Computed values

WTiO4 (I-4m2), (100) surface, 5.9 Å film by DFT-PBE -> average DOS within approximately ±0.2 eV of the Fermi level 0.553 states/eV per atom
Ruddlesden-Popper Ba2PbO4 (I4/mmm), (001) surface, 6.7 Å film by revPBE+D3(BJ) -> electron affinity 2.1 eV
Ta2W2CN3 (Imm2) by PET-OMat-S (machine-learned potential) -> bulk modulus B 346 GPa
orthorhombic TiNbSi4 (Amm2, No. 38), (010)-oriented surface, 3.5 Å film by DFT-PBEsol -> nearest-neighbor distance averaged over all atoms 2.462 angstrom, geometric slab thickness excluding atomic radii 3.219 angstrom, min. internuclear distance 2.364 angstrom
CoPt2NiSi4 (Pm), Au substituting for Ni, 1 in 4 by DFT (LDA) -> average DOS within approximately ±0.4 eV of the Fermi level 0.312 states/eV per atom
bcc tantalum, (001)-oriented surface, 8.3 Å film by SevenNet-0 (machine-learned potential) -> surface formation energy 2.7 J/m²; vs lab value: Ta (bcc, Im-3m): mean surface energy = 2.9 J/m² (value for 0 K)
orthorhombic Fe2Co (Fmmm, No. 69), (010)-oriented surface, 4.0 Å film by MEAM (force field) -> surface formation energy 2.3 J/m²
B2 NiAl (Pm-3m), (110) surface, 18.2 Å film by DFT-PBEsol -> work function 4.8 eV; vs lab value: work function = 4.8 eV (single crystal, (110) face)
Sr2ZrTiO6 (Fm-3m) by DFT (r2SCAN) -> calculated density 5.228 g/cc, nearest-neighbor distance averaged over all atoms 2.143 angstrom, unit-cell edge length a 8.048 angstrom, average distance from Sr to its 12 nearest neighbors 2.846 angstrom
monoclinic ordered Sn0.1Ge0.7Si0.2 (Cm, No. 8), B_Ge (site 4 of 7), 1 in 21 by DFT-PBEsol -> substitutional energy 0.9 eV
c-boron phosphide by SevenNet-0 (machine-learned potential) -> ΔEf -0.4 eV per atom; vs lab value: formation enthalpy = -29 kcal/mol (cubic, 295 K, from violet phosphorus)
RuIr2Si6 (I4/mmm), (100) surface, 3.9 Å film by DFT-PBEsol -> work function 4.8 eV
rhombohedral Zr2N2ClBr (R3m, No. 160), 2D form, 1 layer by PBE+D3(BJ) -> ΔEf -1.9 eV per atom
beta-AlGaO3 by MACE-MPA-0+D3(BJ) (machine-learned potential) -> Al2O3–Ga2O3 mixing energy (C2/m endmembers as reference) -11.04 meV/atom
hexagonal MoSSe (P-6m2, No. 187), Se_i[0], 36-atom cell, from the pure elements by PBE+D3(BJ) (remark: doubtful) -> energy of formation 2.2 eV
Ga2Al3PSb4 (R3m), (11-20) surface, 6.4 Å film by DFT (r2SCAN) -> electron affinity 4.8 eV
monoclinic ordered Zr0.5Ti0.5O2 (C2/m, No. 12) by DFT (r2SCAN) -> theoretical largest gap near EF 3.783 eV, theoretical E_LUMO − E_HOMO 3.783 eV; vs lab value: Zr0.5Ti0.5O2 (alloy, Pbcn): band gap = 3.65 eV (diffuse reflectance at room temperature)
monoclinic NbV3O10 (Pm, No. 6) by LAK (remark: doubtful: it includes the strain energy of another functional's geometry) -> ΔEf -2.5 eV per atom
Sn3S2Se4 (C2/m) by PBE+D3(BJ) -> mean interlayer d-spacing 5.955 angstrom
monoclinic MgCd3Zn4O8 (Cm, No. 8) by PBE+D3 -> theoretical largest gap near EF 0.492 eV, theoretical E_LUMO − E_HOMO 0.492 eV
monoclinic Mo2ReS5Se (Cm, No. 8), 2D form, 1 layer by optB88-vdW (remark: doubtful) -> work function 4.5 eV
HfZrSe4 (P21/m), sheet, 1 layer by PBE+D3(BJ) -> nearest-neighbor distance averaged over all atoms 2.678 angstrom, out-of-plane distance between the outermost atoms 3.190 angstrom, unit-cell edge length a 3.750 angstrom, lattice parameter b 12.95 angstrom
orthorhombic RuIr3O8 (Cmmm, No. 65) by SevenNet-l3i5 (machine-learned potential) -> average volume per atom 11 A^3/atom
monoclinic Cd2SeSO8 (Pm, No. 6), In_Cd (site 2 of 2), 1 in 4 by MACE-MPA-0+D3(BJ) (machine-learned potential) -> substitutional energy -0.3 eV